Simulation summary

compound & symmetry & case & functional & remark & result & lab value \\
\hline
rubidium aluminum sulfide (RbAlS2) & #40 & (110) surface plane, film 7.8 angstroms in thickness & r²SCAN & - & VBM depth below vacuum 5.5 eV & - \\
mercury thallium chloride (HgTlCl) & #129 & (100) surface plane, film 10.9 angstroms in thickness & r²SCAN & - & surface energy 0.2 J/m2 & - \\
titanium tungsten nickel silicide (TiWNi2Si2) & #11 & Al atom occupying a Ni lattice site (Al_Ni) (site 2 of 2), on 1 of 8 sublattice sites & v2-sregTM & - & electronic DOS in a window of about ±0.4 eV centered on the Fermi energy 0.563 states/eV per atom & - \\
ordered Cd0.8Zn0.2S0.2Te0.8 & #8 & neutral Zn-on-Cd antisite (Zn_Cd) (site 2 of 4), 30-atom simulation cell & vdW-DF2 & - & calculated largest eigenvalue gap in the neighborhood of the Fermi level 0.376 eV; calculated energy gap between occupied and unoccupied states 0.376 eV & - \\
Rb2PbO3 & Pnma & (110) surface, 7.9 Å film & PBEsol & - & surface energy 0.4 J/m2 & - \\
Y-Pd-In compound Y5Pd4In & #123 & (101) surface plane, film 6.9 angstroms in thickness & PBEsol & - & calculated band gap 0.0 eV & - \\
cesium lead thallium bromide (CsPbTlBr6) & #149 & (11-20) surface plane, film 11.3 angstroms in thickness & PBEsol+D3(BJ) & - & E_vac − E_CBM 4.8 eV & - \\
MgTb & Pm-3m & - & PBEsol & - & electronic DOS in a window of about ±0.2 eV centered on the Fermi energy 4.156 states/eV per atom; Fermi-surface average of v_F 0.741 10⁵ m/s; spin polarization around the Fermi energy -73.63 %; largest on-site spin moment 5.972 Bohr magnetons & ordered moment = 7.34 μB (for Tb, 4.2 K, neutron diffraction) \\
Ti-Fe-Pd compound Ti4Fe3Pd & #123 & neutral Fe-site vacancy (V_Fe) (site 3 of 3), 32-atom simulation cell & PBEsol & - & electronic DOS in a window of about ±0.4 eV centered on the Fermi energy 0.913 states/eV per atom; total magnetic moment per cell 0.000 Bohr magnetons; largest on-site spin moment 0.000 Bohr magnetons & - \\
ScRh6Ga5 & Cmmm & (010) surface, 6.4 Å film & HISS & doubtful: it includes the strain energy of another functional's geometry & surface energy 1.8 J/m2 & - \\
BaPb3Se3S & I4/mmm & - & SevenNet-0 (machine-learned potential) & - & formation energy per atom -0.9 eV per atom & - \\
KTlTe5 & Cm & neutral Te interstitial, 28-atom cell, from the pure elements & HSE06 & doubtful: it includes the strain energy of another functional's geometry & formation energy 1.6 eV & - \\
molybdenum antimonide (Mo2Sb3) & #12 & (100) surface plane, film 5.9 angstroms in thickness & LDA & - & electronic DOS in a window of about ±0.2 eV centered on the Fermi energy 0.455 states/eV per atom & - \\
Ir-Pt compound Ir5Pt & #65 & (100) surface plane, film 3.8 angstroms in thickness & r²SCAN & - & electronic DOS in a window of about ±0.2 eV centered on the Fermi energy 1.725 states/eV per atom & - \\
Ti-Ru-Ni-Al compound Ti2Ru3Ni2Al3 & #12 & (100) surface plane, film 11.9 angstroms in thickness & r²SCAN & - & vacuum work function 3.7 eV & - \\
kotulskite (PdTe) & - & Br atom occupying a Te lattice site (Br_Te), on 1 of 16 sublattice sites & optB88-vdW & doubtful: it includes the strain energy of another functional's geometry & energy of substitution 0.0 eV & - \\